Computed values

| Formula | Space group | expt. | Functional | Volume per atom [Å^3/atom] |
|---|---|---|---|---|
| PtTe | P6_3/mmc | volume 19.93 Å³/atom (diffraction) | SCAN | 21.1 |